According to mTASK, FeSi-type RuSi (space group P213) (+2.25% biaxial strain in the (001) plane) has a calculated band gap of 0.17 eV. In experiments on unstrained RuSi (P213), the band gap is 0.26 eV (electrical transport).
At the DFT (PBEsol) level, Ca2HfZrSb4 (space group P2/m) shows a formation energy of -0.80 eV/atom.
According to DFT (r2SCAN), TiSi$_3$C$_4$ (space group No. 115) (4 GPa) has a volume of 10.8 Å³/atom.
At the r²SCAN+SOC level, A15 V$_3$Pt (space group No. 223) (+0.75% strain applied along the [110] axis) shows a calculated band gap of 0.00 eV. Measurements on unstrained V3Pt (A15, Pm-3n) find a band gap of 0 eV (a metal, no gap).
According to r²SCAN0, Mg$_3$BN$_3$ (space group No. 123) has a calculated smallest direct gap of 2.533 eV.
At the optB88-vdW level, HfTa2CN2 (space group Immm) shows a density of states within about 0.2 eV of the Fermi level of 0.344 states/eV per atom.
According to DFT (r2SCAN), PtF$_3$ (space group No. 167) has a density of states within about 0.4 eV of the Fermi level of 0.498 states/eV per atom.
At the TM level, ScCu$_4$Cd (space group No. 216) shows a volume of 14.0 Å³/atom.